Simulation summary

Task: estimate the r2SCANh result for a neutral manganese-site vacancy (VMn) in spinel manganese dioxide (24-atom supercell) (remark: not the ground state).
Answer: calculated widest gap near the Fermi level 1.086 eV, calculated gap between filled and empty levels 0.592 eV, net spin moment of the cell 17 μB and largest spin moment on one atom 2.785 μB
When undoped MnO2 (P42/mnm) is measured, the band gap is 0.26 eV (powder).

Task: estimate the mTASK result for the BaSe2S(100) surface in P-42_1m, no. 113 (film thickness 3.5 Å).
Answer: calculated band gap 2.0 eV

Task: estimate the HSE06+D3(BJ) result for a neutral tantalum-site vacancy (VTa) (site 2 of 2) in Ta2Nb2MoSe10 in R3m, no. 160 (45-atom supercell).
Answer: density of states within about 0.4 eV of the Fermi level 0.464 states/eV per atom

Q: What does BLYP give for RhNbO4 in P2/c, no. 13 (remark: doubtful: it includes the strain energy of another functional's geometry)?
A: The formation energy is -1.8 eV/atom.

Q: What does HSE give for the (001) surface of NiAu2Sn4 in C2/m (5.8 Å film) (remark: doubtful: it includes the strain energy of another functional's geometry)?
A: The surface energy is 0.7 J/m2.

Task: estimate the EAM (force field) result for Ta4PtNi in P4/mcc, no. 124.
Answer: volume 17 Å³/atom

Q: What does r2SCAN+D3(BJ) give for neutral antisite platinum on the sulfur sublattice (PtS) in PtSTe in C2/m, no. 12 (pure-element reservoirs, 36-atom supercell)?
A: The formation energy is 0.7 eV.

Q: What does GGA-PBEsol give for Cu2HgSiSeTe3 in Cm, no. 8?
A: The lowest optical phonon at the zone centre (negative if imaginary) is 32.66 cm⁻¹.

Q: What does optPBE-vdW give for a molybdenum-on-aluminum substitution (MoAl) in aluminum diboride in P6/mmm, no. 191 (site fraction 1/24) (remark: doubtful)?
A: The density of states within about 0.4 eV of the Fermi level is 0.131 states/eV per atom.

Q: What does HSE give for the Rb2LiCoCl6(11-20) surface in P-3m1, no. 164 (film thickness 10.3 Å)?
A: The electron affinity is 4.4 eV.

Q: What does vdW-DF2 give for a zinc-on-sodium substitution (ZnNa) in sodium trithiocarbonate in C2/c, no. 15 (site fraction 1/12) (remark: doubtful: it includes the strain energy of another functional's geometry)?
A: The substitution energy is 2.2 eV.

Task: estimate the HSE result for the (110) surface of Pt5Zn4Ga in P4/mmm (8.0 Å film) (remark: doubtful: it includes the strain energy of another functional's geometry).
Answer: surface energy 1.6 J/m2